| crystal | symmetry | case | theory | remark | maximum site-projected spin moment [Bohr magnetons] | experiment |
|---|---|---|---|---|---|---|
| AlCrO₂Cl₂ | Pmm2 | - | r2SCAN+D3(BJ) | - | 2.553 | - |
| InFeB₂O₆ | R3̄ | +2% [112̄0] uniaxial strain | ωB97X | not the ground state | 4.295 | - |
| Na2V2Br5Cl | Amm2 | - | DFT (r2SCAN) | not the ground state; doubtful: two programs disagree under PBEsol | 2.616 | - |
| Mn4S3Te | Cm | on the lattice of Cd4S3Te | rVV10 | - | 4.434 | - |
| α-oxygen | C2/m | under 1.5 GPa | MN15-L | - | 0.838 | - |
| CsNaMoCl6 | P312 | - | hybrid DFT (HSE06) | - | 1.710 | - |
| VPb2Br6 | C2/m | on the lattice of VPb2I6 | LDA+U | - | 2.710 | - |
| Ni3TeO6-type ScSbMn₂O₆ | - | - | DFT-LDA | not the ground state | 4.755 | ordered moment = 4.62 μB (for Mn, 4 K, neutron powder diffraction) |
| CaVBr5Cl | P1 | - | hybrid DFT (HSE06) | - | 1.055 | - |
| MoVTe₄ | P6̄m2 | -3% [11̄00] uniaxial strain | DFT (r2SCAN) | - | 1.197 | - |
| CrCoPd2 | P4/mmm | - | DFT (r2SCAN) | - | 3.344 | - |
| TiTaO₄ | I4₁md | - | N12-SX | - | 0.849 | - |